Simulation summary

Calculations on tetragonal Mo2B (-0.5% equibiaxial strain in (001)) with DFT (PBEsol) yield an average volume per atom of 11.9 Å³/atom. Experiment gives unstrained Mo2B (I4/mcm) a volume of 12.15 Å³/atom (diffraction).
With DFT (PBEsol), we obtain for KUCuS3 in Cmcm a mass per unit volume of 5.340 g/cm^3, a mean NN distance of 2.505 Å, a unit cell dimension a of 3.878 Å, a length of lattice vector b of 13.88 Å, a c lattice constant of 10.09 Å and a first-shell ⟨d⟩ at the S site of 2.313 Å. Experimentally, it has a = 3.971, b = 13.894, c = 10.29 Å (293 K, diffraction, on the paper's own axes).
With PET-OMat-S (machine-learned potential), we obtain for LaTi2FeO6 in R3 an elastic stiffness constant C44 of 59.03 GPa, an isotropic Poisson ratio (VRH) of 0.327, an isotropic aggregate VP of 6.736 km s⁻¹, a shear sound speed (polycrystalline) of 3.414 km s⁻¹ and a Debye temperature ΘD from the average sound velocity of 500.8 K.
With HSE12, we obtain for MgMnF6 in Fm-3m (parallel (FM) spin order) a net magnetization of 0.38 μ_B/atom.
With PBEsol+DMFT, we obtain for Ir8Co in I4/mmm a largest paramagnetic-state d-shell local moment at long times of 0.318 Bohr magnetons, an instantaneous d-shell moment (maximum over sites) of 1.545 Bohr magnetons and a mass enhancement m*/m of 1.098.
Calculations on Nb3W6Ta2Mo in Immm with DFT (PBEsol) yield an average volume per atom of 16.3 Å³/atom.
With DFT (PBEsol), we obtain for MoPtCo in P2_1/m a ΔEf of -0.20 eV/atom.
Calculations on AgBC4N4 in P-43m (+0.8% equibiaxial strain in (001)) with r2SCAN+rVV10 yield a median energy of optical transitions of 8.267 eV.
Calculations on Ti2Pd3 in Cmcm with r2SCAN meta-GGA yield a ΔEf of -0.63 eV/atom.
With rVV10+SOC, we obtain for Mo2RhS2Se4 in P3m1 a density of states within about 0.2 eV of the Fermi energy of 0.309 states/eV per atom.
Calculations on Ti3Mo2Cu in P-3m1 with EAM (force field) yield a lowest ω_opt(Γ) (< 0 if imaginary) of 120.5 cm-1.
Calculations on TiSn3O8 in Immm (+2% biaxial strain in the (001) plane) with HSE06 hybrid DFT (remark: doubtful: two programs disagree under PBEsol) yield a strain energy of 15.17 meV atom⁻¹.
With BEEF-vdW, we obtain for PbZnTe2 in P4/mmm a density of states within about 0.2 eV of the Fermi energy of 0.429 states/eV per atom.
With SOGGA11-X, we obtain for C12H10P2Te2 in P1 (2 GPa) a calculated minimum vertical band gap of 2.914 eV.
With PET-OMat-S (machine-learned potential), we obtain for Sc3Ni2Cd in P4/mmm a bulk modulus of 85 GPa.
With r2SCAN meta-GGA, we obtain for ScVO3 in Pnma (+1% uniaxial strain along [010]) an average volume per atom of 10.2 Å³/atom.
With r2SCAN meta-GGA, we obtain for Mg6Co2Ag in P-3m1 a ΔEf of 0.09 eV/atom.
Calculations on Pd6NiBi in P4/mmm with r2SCAN meta-GGA yield a net magnetization of 0.25 μ_B/atom.
With DFT (PBEsol), we obtain for Ta3N5 in Cmcm (-3% uniaxial strain along [100]) a strain energy of 9.635 meV atom⁻¹ and an axial stress under uniaxial loading (tensile positive) of -7.823 GPa.
With DFT (PBEsol), we obtain for Ge2As2Te5 in P-3m1 a calculated bandgap of 0.27 eV.
With mBEEF, we obtain for Tl3ErV2O8 in P-3m1 (remark: doubtful) a directionally averaged hole effective mass (harmonic mean) of 1.185 mₑ.
Calculations on Sn3Pb3S2Te4 in Pm with N12 yield an average volume per atom of 30.8 Å³/atom.
With DFT (PBEsol), we obtain for purple plague (AuAl2) (strained +3% in shear between [001] and [110]) a calculated bandgap of 0.00 eV. As measured, unstrained AuAl2 (Fm-3m) has a band gap of 0 eV (a metal, no gap).
With r2SCAN meta-GGA, we obtain for TaMnIrNi in Pmmm (remark: doubtful) an average volume per atom of 13.7 Å³/atom.
Calculations on SrPb3Po4 in Pm-3m with PET-MAD-S 1.6 (machine-learned potential) yield a lowest ω_opt(Γ) (< 0 if imaginary) of -32.60 cm-1.
With DFT (PBEsol), we obtain for Al3Cu2Co2 in C2/m a density of states within about 0.2 eV of the Fermi energy of 0.626 states/eV per atom.
With MACE-MPA-0 (machine-learned potential), we obtain for Ta3WB4 in P-1 a shear sound speed (polycrystalline) of 3.795 km s⁻¹ and a Debye temperature ΘD from the average sound velocity of 562.4 K.
Calculations on LuMoO4 in C2/c with DFT (PBEsol) yield a density of states within about 0.4 eV of the Fermi energy of 0.318 states/eV per atom, a spin polarization around the Fermi energy of 67.87 % and a largest local magnetic moment (spin contribution) of 0.755 Bohr magnetons.
With DFT-LDA, we obtain for Hf3TiCu6 in Amm2 a density of states within about 0.2 eV of the Fermi energy of 0.903 states/eV per atom and a largest local magnetic moment (spin contribution) of 0.001 Bohr magnetons.
Calculations on Sc5In4Tl in P4/mmm with OFR2 (remark: doubtful: it includes the strain energy of another functional's geometry) yield a ΔEf of -0.46 eV/atom.
With r2SCAN meta-GGA, we obtain for VCo2 in Immm (remark: doubtful) an isotropic Poisson ratio (VRH) of 0.312, an isotropic aggregate VP of 6.183 km s⁻¹, a shear sound speed (polycrystalline) of 3.229 km s⁻¹ and a Debye temperature ΘD from the average sound velocity of 477.3 K.
Calculations on AuPt5 in C2/m (at 16 GPa) with HSE06 hybrid DFT yield an average volume per atom of 14.7 Å³/atom.